Calculated properties

According to MACE-MPA-0 (machine-learned potential), Al₂ZnP₂I₂ (No. 5) (under biaxial strain of +1% in the (001) plane) has a mean atomic volume of 30 Å³/atom. At the HSE06 level, NiNaCs₂F₆ (No. 225) shows a max. atomic spin moment m_s of 1.015 μB. At the r2SCAN level, NiPtFe₂ (No. 25) (under biaxial strain of -1.5% in the (010) plane) shows a calculated band gap of 0.0 eV. According to LDA, Al₃Ga₃PSb₅ (No. 156) has a cell length a of 4.229 Å, a lattice parameter c of 20.76 Å, a volumetric mass density of 4.802 g/cc and an average distance from each atom to its closest neighbor of 2.560 Å. According to WC, CoAl (P213) has a max. atomic spin moment m_s of 0.000 μB. According to PBE, AlGaY₆N₈ (No. 156) (same cell size and shape as In₆GaAlN₈) has a calculated band gap of 1.3 eV. At the PET-MAD-S 1.6 (machine-learned potential) level, ordered Ge₀.₅Si₄.₅C₂ (No. 8) (under biaxial strain of +1% in the (100) plane) shows a mean atomic volume of 14 Å³/atom. At the PBEsol level, ordered TlCl₀.₅I₀.₅ (No. 38) (uniaxial strain ε = -3% along [100]) shows an electron effective mass m* of 0.32 mₑ. At the rVV10 level, MnCl₂ (No. 12) (under biaxial strain of -2.4% in the (001) plane) shows a magnetization M of 0.0 μB per atom. As measured, HfSrO3 (Pnma) has a band gap of 6.1 eV (film, spectroscopic ellipsometry). At the HSE06 level, HfSrO₃ (No. 194) (same cell size and shape as SrTiO₃) shows a calculated direct band gap of 4.922 eV. At the PET-OMAD-S (machine-learned potential) level, AlBN₂ (No. 160) shows a mean atomic volume of 8 Å³/atom. According to PBEsol, In₄ZnMgO₈ (No. 216) has a calculated band gap of 1.4 eV. As measured, CdSe (P63mc) has a C33 of 84.3 GPa (hexagonal, single crystal, 298 K), a C44 of 13.17 GPa (hexagonal, single crystal, constant electric field), a Poisson's ratio of 0.37, a longitudinal speed of sound of 3.63 km/s, a transverse speed of sound of 1.59 km/s and a Debye temperature of 181 K. According to PBEsol, wurtzite CdSe has a C33 of 82.38 GPa, a C44 of 12.69 GPa, a Poisson's ratio (Hill) of 0.370, a v_L (polycrystal) of 3.576 km/s, an aggregate shear-wave velocity V_S of 1.623 km/s and a Debye temperature from elastic constants of 178.8 K. According to PBE, VTi₂CN₂ (No. 164) (uniaxial strain ε = -1.6% along [0001]) (remark: doubtful) has a density of electronic states g(E) within roughly 0.2 eV on either side of the Fermi level of 0.460 states/eV per atom, an E(ε) − E(0) of 3.234 meV/atom and an applied uniaxial stress (σ > 0 for tension) of -6.790 GPa. At the r2SCAN level, RuSi2 (I4/mmm) shows a density of electronic states g(E) within roughly 0.2 eV on either side of the Fermi level of 0.522 states/eV per atom and a mean magnitude of the group velocity on the Fermi surface of 5.518 10⁵ m/s. At the PBEsol level, ZnCdMgO₃ (No. 156) (remark: without LO-TO splitting) shows a highest-frequency Γ mode without LO–TO splitting of 589 1/cm. According to PBEsol, Pd2SiO4 (Fd-3m) has a density of electronic states g(E) within roughly 0.4 eV on either side of the Fermi level of 1.033 states/eV per atom. At the PBEsol level, MoWGeSi₃ (No. 6) (under biaxial strain of -2% in the (001) plane) shows a cell length a of 6.325 Å, a cell parameter along the b axis of 3.160 Å, a lattice parameter c of 7.984 Å, a volumetric mass density of 9.089 g/cc, an average distance from each atom to its closest neighbor of 2.575 Å and a minimum first-shell coordination distance d_min of W of 2.563 Å. At the optB88-vdW level, In2GaAlO6 (Cm) (remark: doubtful: the differences between the cells may be largely numerical noise or rounding) shows an electron effective mass m* of 0.25 mₑ. Experimentally, unstrained SiC (P63mc) has a volume of 10.34 Å³/atom (diffraction). According to GFN1-xTB (tight binding), wurtzite SiC (uniaxial strain ε = -2.25% along [112̄0]) has a mean atomic volume of 11 Å³/atom. At the PBEsol level, Al₄TiCo₂ (No. 8) (uniaxial strain ε = -2.25% along [001]) shows a mean atomic volume of 13 Å³/atom. According to r2SCAN, NiRuGe₄ (No. 166) has a density of electronic states g(E) within roughly 0.2 eV on either side of the Fermi level of 0.436 states/eV per atom. At the r2SCAN level, ordered W₀.₅Mo₀.₅N (No. 25) shows a DOS at the Fermi level of 0.531 states/eV per atom and a mean magnitude of the group velocity on the Fermi surface of 5.400 10⁵ m/s. At the optB86b-vdW level, Mo₃WZrHf (No. 160) (under biaxial strain of -1.5% in the (0001) plane) shows a density of electronic states g(E) within roughly 0.2 eV on either side of the Fermi level of 0.507 states/eV per atom. At the PBE level, Sn₂LaKO₆ (No. 225) shows a Debye temperature from elastic constants of 513.6 K. At the PBEsol level, W₂TiCN₂ (No. 187) shows a cell length a of 2.869 Å, a lattice parameter c of 8.377 Å, a volumetric mass density of 12.67 g/cc and an average distance from each atom to its closest neighbor of 2.156 Å. According to PBE+U, Ni₂Na₄Rb₂O₅ (No. 136) has a formation energy from the elements of -1.3 eV/atom. According to LDA, LaTiSr₂O₆ (No. 225) has a formation energy from the elements of -3.1 eV/atom. At the PBE level, ZnMgSi₄O₁₀ (No. 38) shows an aggregate shear-wave velocity V_S of 4.607 km/s and a Debye temperature from elastic constants of 714.7 K. According to PBE+U, NiFeCdO₄ (No. 63) has a max. atomic spin moment m_s of 4.140 μB. At the PBEsol level, C15 Ir₂Y (under biaxial strain of -1% in the (001) plane) shows a density of electronic states g(E) within roughly 0.2 eV on either side of the Fermi level of 0.590 states/eV per atom, an E(ε) − E(0) of 3.605 meV/atom and an average in-plane stress (σ_xx + σ_yy)/2 (tensile > 0) of -3.264 GPa. In the lab, SiO2 (P3221) shows a volume of 12.56 Å³/atom (diffraction). At the SevenNet-l3i5 (machine-learned potential) level, alpha-quartz SiO2 (P3221) shows a mean atomic volume of 13 Å³/atom.